Calculated properties

formula; symmetry; system; theory; remark; result; experiment
cubic perovskite RbZnF₃; -; -; LDA+U; without LO-TO splitting; maximum zone-center phonon frequency (no LO-TO splitting) 406 cm⁻¹; -
VO₂; Pnma, orthorhombic; -; PBEsol; -; mean atomic volume 15.6 Å³/atom; VO2 (P21/c): volume = 9.79 Å³/atom (diffraction)
GeSiN2O; P21; +1.5% biaxial strain in the (100) plane; GW (G0W0 from PBE); -; calculated E_gap 5.49 eV; -
Zn₂As₂O₇; C2/m, monoclinic; -1.2% biaxial strain in the (010) plane; MACE-MPA-0 (machine-learned potential); -; "strain-induced change in total energy 1.670 meV/atom; ⟨σ_∥⟩ (tension positive) -1.766 GPa"; -
TiVO4; Pc; -; PBE; -; "near-E_F spin polarization 89.11 %; maximum local spin moment 0.922 μB"; -
In2Al2P3As; Pmm2; -; PBEsol; -; E_form -0.36 eV per atom; -
W₃AlC₂; P6₃/mmc, hexagonal; +1.5% biaxial strain in the (0001) plane; PBE; -; electronic density of states near the Fermi level (within about 0.4 eV) 0.601 states/eV per atom; -
ordered Sc₀.₅In₀.₅N; R-3m, rhombohedral; +1% biaxial strain in the (0001) plane; WC; -; calculated minimum direct energy gap 2.102 eV; -